DFT-HSE06 run on Rb₂PdC₂ (space group P3̄m1, no. 164), on the lattice of K2PdC2 finished: calculated band-gap energy = 2.62 eV; vs measured: Rb2PdC2 (P-3m1): optical gap 2.77 eV (at the absorption edge's inflection point, at an unstated temperature, by diffuse reflectance, on a powder)
DFT (LDA) run on CuAuCdGeTe₄ (space group I4̄, no. 82) finished: calculated band-gap energy = 0.00 eV